First-principles data

Q: What does DFT-LDA give for B4 magnesium sulfide (initial structure: wurtzite)?
A: The calculated lowest direct band-gap energy E_dir is 3.349 eV.

Q: What does HSE06 hybrid DFT give for ZnMg3RbPAs2 [Pmm2, no. 25]?
A: The calculated lowest direct band-gap energy E_dir is 1.835 eV.

Q: What does DD-RSH-CAM give for Cd2SrRb2S4 [C2/m, no. 12] (+1% biaxial strain parallel to (001))?
A: The calculated lowest direct band-gap energy E_dir is 3.582 eV.

As measured, GaAl2N3 (alloy, P63mc) has a band gap of 4.87 eV (film, optical transmittance and reflectance).
Task: estimate the DSH result for GaAl2N3 [P-3m1] (at 2 GPa).
Answer: calculated lowest direct band-gap energy E_dir 6.237 eV

Task: estimate the r2SCAN meta-GGA result for Nb4Co4Ga2BiSb [I-4].
Answer: calculated lowest direct band-gap energy E_dir 1.052 eV

Q: What does HSE06 hybrid DFT give for PdRbCsH4 [Pmmm, no. 47]?
A: The calculated lowest direct band-gap energy E_dir is 2.908 eV.

Q: What does r2SCANh give for AlNaS2 [C2, no. 5]?
A: The calculated lowest direct band-gap energy E_dir is 4.564 eV.

Q: What does RS-DDH give for ordered Mg0.75Zn0.25Se [R-3m, no. 166] (pressurized to 5 GPa)?
A: The calculated lowest direct band-gap energy E_dir is 2.365 eV.

Task: estimate the DFT (PBEsol) result for Be3Hg2ZnS6 [P3m1].
Answer: calculated lowest direct band-gap energy E_dir 0.353 eV

Q: What does HSE06 hybrid DFT give for Pb2CsF5 [I4/mmm, no. 139] (uniaxial ε_[100] = +1.6%, ε⊥ = 0)?
A: The calculated lowest direct band-gap energy E_dir is 4.824 eV.

Measurements on BiNbO4 (P-1) find a band gap of 3.36 eV (powder, diffuse reflectance).
Task: estimate the HSE06 hybrid DFT result for BiNbO4 [C2].
Answer: calculated lowest direct band-gap energy E_dir 4.608 eV and median photon energy of the optical transitions 7.869 eV

Q: What does DFT-LDA give for AgRbTe [P6_3/mmc, no. 194]?
A: The calculated lowest direct band-gap energy E_dir is 0.228 eV.

Task: estimate the DD-RSH-CAM result for ScNaH4 [Cmcm, no. 63].
Answer: calculated lowest direct band-gap energy E_dir 3.789 eV

Q: What does LDA+SOC give for InSeH [P1]?
A: The calculated lowest direct band-gap energy E_dir is 1.045 eV.

Q: What does HSE06 hybrid DFT give for Ga4In2PAs5 [Pmm2, no. 25] (uniaxial strain ∥ [001]: -2.4%)?
A: The calculated lowest direct band-gap energy E_dir is 1.053 eV, the E_strained − E_unstrained is 3.319 meV/atom and the uniaxial stress (+ tensile, − compressive) is -1.777 GPa.

Experiment gives In0.5Ga0.5N (alloy, wurtzite, P63mc) a band gap of 1.75 eV (film, 295 K, optical absorption).
Task: estimate the DFT (PBEsol) result for InGaN2 [P-4m2].
Answer: calculated lowest direct band-gap energy E_dir 0.292 eV